Simulation summary

According to GGA-PBEsol, a sheet of Bi2STe2 (remark: doubtful) has an orientationally averaged effective hole mass (harmonic average) of 0.566 m_0.

According to revPBE, trigonal Ga5AlP6 [P3m1, No. 156] (shear strain of +6.75% between the [0001] and [1-100] directions) has an orientationally averaged effective hole mass (harmonic average) of 0.245 m_0.

At the MS2 level, wurtzite AlSb [P63mc] (+2.25% biaxial strain in the (0001) plane, other dimensions held) shows an orientationally averaged effective hole mass (harmonic average) of 0.231 m_0, an energy relative to the unstrained structure of 12.51 meV per atom and an average in-plane stress (tensile positive) of 2.910 GPa. In experiments on unstrained AlSb (F-43m), the hole mass is 0.4 m_e.

According to GGA-PBE, trigonal InGa3Al2N6 [P3m1, No. 156] ((0001) plane strained biaxially by +0.75%) has an orientationally averaged effective hole mass (harmonic average) of 0.703 m_0, an energy relative to the unstrained structure of 1.443 meV per atom and an average in-plane stress (tensile positive) of 2.659 GPa.

According to LAK, trigonal Al7GaN8 [P3m1, No. 156] has an orientationally averaged effective hole mass (harmonic average) of 0.810 m_0.

According to revTPSS, brucite-type MnH2O2 (remark: not the ground state) has an orientationally averaged effective hole mass (harmonic average) of 1.168 m_0 and a highest spin magnetic moment among all atomic sites of 4.484 μB. Experiment gives MnH2O2 (P-3m1) an ordered moment of 4.95 μB (for Mn, at a low temperature).

According to LDA, rhombohedral ScIn3O6 [R3, No. 146] (remark: doubtful) has an orientationally averaged effective hole mass (harmonic average) of 1.911 m_0.

According to GGA-PBE, cubic HfPtSi [F-43m, No. 216] has an orientationally averaged effective hole mass (harmonic average) of 0.420 m_0, a modulus of rigidity (Hill average) of 64.77 GPa, a Young's modulus E in the Hill approximation of 171.4 GPa, an elastic stiffness constant C11 of 224.4 GPa and an elastic stiffness constant C12 of 130.1 GPa.

According to GGA-PBEsol, cubic MgCdGa4O8 [F-43m, No. 216] (remark: doubtful) has an orientationally averaged effective hole mass (harmonic average) of 3.070 m_0.

According to PBE+U, H2CdSnO4 [Pm] (remark: doubtful) has an orientationally averaged effective hole mass (harmonic average) of 2.061 m_0.

According to GGA-PBEsol, orthorhombic tridymite (SiO2) [C2221, No. 20] (under uniaxial strain of -1% in the [100] direction) (remark: doubtful) has an orientationally averaged effective hole mass (harmonic average) of 2.432 m_0.

At the r²SCAN level, hexagonal Rb5CuSe3 [P-62m, No. 189] (remark: doubtful) shows an orientationally averaged effective hole mass (harmonic average) of 3.031 m_0.

At the GGA-PBEsol level, 4H-SiC [P63mc, No. 186] shows an orientationally averaged effective hole mass (harmonic average) of 0.621 m_0. In the lab, SiC (P63mc) shows a hole mass of 1 m_e (4H, 300 K).

According to GGA-PBE, orthorhombic HfZrTi2O8 [C222, No. 21] (+2% equibiaxial strain in (100), other strain components zero) (remark: doubtful) has an orientationally averaged effective hole mass (harmonic average) of 3.150 m_0.

According to GGA-PBE, trigonal LaYO3 [P3m1, No. 156] (uniaxially strained by -2.25% along [1-100], zero transverse strain) (remark: doubtful) has an orientationally averaged effective hole mass (harmonic average) of 1.147 m_0.

According to WC, orthorhombic MgCd3Se4 [Amm2, No. 38] has an orientationally averaged effective hole mass (harmonic average) of 0.269 m_0.